DFT results

Compound & Symmetry & Case & Functional & Remark & Result & lab value \\
\hline
Cs2CaZn2Se3S & Cm, No. 8 & - & rev-vdW-DF2 & doubtful: it includes the strain energy of another functional's geometry & heat of formation -1.24 eV/atom & - \\
CaC4S4 & I4_1/amd, No. 141 & - & r2SCAN meta-GGA & doubtful & electron effective mass 0.99 m₀ & - \\
Ir2CoNi & I-4m2, No. 119 & - & HSE06 hybrid DFT & doubtful: a missing or small moment may come from starting with too little spin, or none & average volume per atom 12.1 Å3/atom & - \\
rocksalt GaN & Fm-3m, No. 225 & under uniaxial strain of +1% in the [001] direction & GFN1-xTB (tight binding) & - & average volume per atom 11.0 Å3/atom & unstrained GaN (P63mc): volume = 11.52 Å³/atom (diffraction) \\
Ti3Fe2In & P4/mmm, No. 123 & - & DFT (PBEsol) & - & N(E) within ~0.4 eV of EF 0.699 states/eV per atom; highest Γ-point phonon frequency of the simulation cell 341.6 cm⁻¹ & - \\
ordered Mg0.4Zn0.6S0.4Te0.6 & R3m, No. 160 & - & DFT (PBEsol) & - & heat of formation -0.70 eV/atom & - \\
Nb5TaC3N3 & P3m1 & - & DFT (PBEsol) & - & bulk modulus B 329 GPa & - \\
wolframite InTaO4 & P2/c, No. 13 & -0.5% biaxial strain parallel to (001) & HSE06 hybrid DFT & without LO-TO splitting & ω_max(Γ) 838 cm⁻¹ & unstrained InTaO4 (P2/c): highest zone-centre phonon = 829 cm⁻¹ (powder, Raman scattering) \\
Zr2PdZn3In2 & P-4m2, No. 115 & - & r2SCAN meta-GGA & - & ρ 8.283 g/cm³; mean nearest-neighbour distance 2.831 Å; a 4.673 Å; unit-cell edge length c 6.560 Å; average distance from the Zn site to its 8 nearest neighbors 2.857 Å & - \\
NdIrSi3 & I4mm & - & PBEsol+SOC & - & net magnetization 0.64 μB per atom & - \\
SrLa2O4 & Fd-3m & - & DFT (PBEsol) & - & heat of formation -3.21 eV/atom & - \\
HfZrCSe & R3m, No. 160 & - & HSE06 hybrid DFT & - & average volume per atom 16.0 Å3/atom & - \\
Al3B2P4Sb & R3m, No. 160 & in the unit cell of Al3B2As4Sb & DFT-LDA & - & calculated band gap 0.00 eV & - \\
BaCu2 & P6/mmm, No. 191 & - & r2SCAN meta-GGA & without LO-TO splitting & ω_max(Γ) 151 cm⁻¹ & - \\
PbCrF6 & R-3, No. 148 & - & DFT (PBEsol) & - & ρ 5.051 g/cm³; mean nearest-neighbour distance 1.905 Å; unit-cell edge length c 14.74 Å; average distance from the Pb site to its 6 nearest neighbors 2.447 Å & - \\
SrAg2SiSTe3 & Cm & - & DFT (PBEsol) & - & lowest optical phonon frequency at Γ (imaginary shown as negative) 16.78 cm⁻¹ & - \\